First-principles data

Formula  Symmetry  measured  Theory  Bulk modulus K [GPa]
Y4ZrN5  I4/mmm  -  r2SCAN  183
Rb2NiO2  I4/mmm  -  r2SCAN+U  30
ScNbC2  R-3m  -  r2SCAN  235
FeSi2  Cmce  bulk modulus = 243.5 GPa  r2SCAN+rVV10  200
Sr8Al7  P213  -  r2SCAN  29
Y2MgGe2  P4/mbm  -  r2SCAN  78
NaAgIn2Se4  I-4  -  r2SCAN  40
Li5Ni3Mn2O10  P-1  -  r2SCAN+U  134
TaCoOs  P63/mmc  -  r2SCAN  295
Lu2BiO2  I4/mmm  -  r2SCAN  81
RaLaAuS3  Cmcm  -  r2SCAN+rVV10  54
PbTi2O5  Pmmn  -  r2SCAN+U  53
Hg2BeTe3  Cmc21  -  r2SCAN+rVV10  48
BaCrReO6  P312  -  r2SCAN  97
HoNbO4  C2/c  bulk modulus = 185 GPa (fergusonite, monoclinic, 300 K, high-pressure powder XRD)  r2SCAN  159
CaHfSi2O7  C2  -  r2SCAN  152